| compound | symmetry | system | measured | theory | result |
|---|---|---|---|---|---|
| 21R-SiC | R3m, No. 160 | - | SiC (P3m1): volume 10.33 Å³/atom (diffraction) | r2SCAN | volume 10.3 A^3/atom |
| KLaSn2O6 | P4/mmm | +3% uniaxial strain along [001], other dimensions held | - | PBEsol | conduction-band effective mass 0.19 m_0 |